First-principles data

MgTiZrPd [Cmm2, No. 35]; PET-OMat-S (machine-learned potential); highest Γ-point phonon frequency of the simulation cell 253.4 1/cm
CaHP [Pnma, No. 62]; r2SCAN+D4 (remark: doubtful); mean high-frequency relative permittivity 6.615; orientationally averaged refractive index in the long-wavelength limit 2.572
GaPOTeSe2 [P1, No. 1]; DFT-PBEsol; volume 24.7 Å³ per atom
WPtCu [P4/nmm, No. 129]; WC; calculated E_g 0.00 eV
LiBaAs [P-6m2, No. 187]; rev-vdW-DF2; volume 27.1 Å³ per atom
RuWCN [I4_1md, No. 109], in the TiWCN lattice; DFT-HSE06; calculated E_g 0.00 eV
Lu2RuP [Amm2, No. 38]; DFT-HSE06; electronic DOS in a window of about ±0.2 eV centered on the Fermi energy 0.418 states/eV per atom; mean Fermi velocity ⟨v_F⟩ 4.245 10⁵ m/s
Nb2MoCo [P4/mmm, No. 123], +3.6% strain along the [001] axis, no transverse cell relaxation; DFT-r2SCAN; softest optical mode frequency at q = 0 (negative if unstable) 101.5 1/cm
MoGeSi [I4mm, No. 107]; rev-vdW-DF2; volume 14.6 Å³ per atom
L12 Pd3Sn [Pm-3m]; DFT (LDA); softest optical mode frequency at q = 0 (negative if unstable) 116.4 1/cm
Rb2PdClF2Br [Amm2, No. 38]; DFT (LDA) (remark: doubtful: it includes the strain energy of another functional's geometry); mixing enthalpy with respect to Amm2 Rb2PdF3Br and Amm2 Rb2PdCl3Br 10.02 meV per atom
CaAu2Sn2 [P21/m]; PET-OMat-S (machine-learned potential); formation energy per atom -0.50 eV/atom
Ga3BP4 [Amm2, No. 38]; DFT-PBEsol; polycrystalline longitudinal sound velocity 6.711 km/s; polycrystalline transverse sound velocity 3.969 km/s; Debye temperature derived from elastic moduli 501.4 K
TaVSn2 [I4mm, No. 107]; DFT-PBEsol; volume 20.3 Å³ per atom
LuTi2Ga4 [I4/mmm, No. 139]; DFT (LDA); electronic DOS in a window of about ±0.4 eV centered on the Fermi energy 0.805 states/eV per atom
YVSe4 [I4_1/a, No. 88]; PBEsol+U; electron effective mass 1.90 mₑ
CdInGaSe2Te2 [C2, No. 5], at p = 1 GPa; r2SCAN+SOC; volume 30.5 Å³ per atom
Mn5SSe3Te [R3m, No. 160], in the Zn5SSe3Te lattice; DFT-PBEsol; magnetic moment 2.25 Bohr magnetons per atom
CuBS2 [I-42d], +2% biaxial strain in the (110) plane; MS-PBEl; volume 14.6 Å³ per atom
YWN3 [P21/m]; DFT-PBEsol; formation energy per atom -1.11 eV/atom
CsAcSeS [P2/m, No. 10]; DFT-PBEsol; mean high-frequency relative permittivity 4.859; orientationally averaged refractive index in the long-wavelength limit 2.204
scandium sesquioxide [C2/m, No. 12]; GAM (remark: without LO-TO splitting); ω_max(Γ) 641 1/cm [experiment: Sc2O3 (Ia-3): highest zone-centre phonon 669 cm⁻¹ (powder, Raman)]
Ga4NP2As [Cm, No. 8]; N12; volume 18.0 Å³ per atom
TeSe [C2, No. 5]; DFT (LDA); volume 26.9 Å³ per atom
NaZnAs [P-6m2, No. 187]; DFT-PBEsol; volume 22.4 Å³ per atom
TaAu [Cmme, No. 67], at p = 5 GPa; DFT-PBEsol (remark: without LO-TO splitting); ω_max(Γ) 194 1/cm
Y2In2Se3S3 [P1]; BEEF-vdW; mixing enthalpy with respect to R3c YInSe3 and R3c YInS3 -0.136 meV per atom
Ag3TiF7 [R3m, No. 160], uniaxial [11-20] strain of -2%; HSE12s; calculated E_g 3.81 eV
Co2Ni3Ag [P4/mmm, No. 123]; DFT-PBEsol; electronic DOS in a window of about ±0.2 eV centered on the Fermi energy 1.030 states/eV per atom; spin polarization near the Fermi level -71.30 %; Hill shear modulus 86.27 GPa; VRH Young's modulus 226.3 GPa; c11 356.0 GPa; c12 85.14 GPa
Na3Ag3Sb2 [R-3m, No. 166]; DFT-HSE06; calculated smallest direct gap 1.032 eV; orientationally averaged effective hole mass (harmonic average) 0.306 mₑ
Sn2GeSe3 [P3m1, No. 156], biaxial ε_∥ = +1.6%, (11-20) plane; DFT-r2SCAN; calculated smallest direct gap 0.349 eV
TiZrMoSi6 [P2, No. 3]; DFT-PBEsol; resistivity ρ at 300 K 18.9 μΩ·cm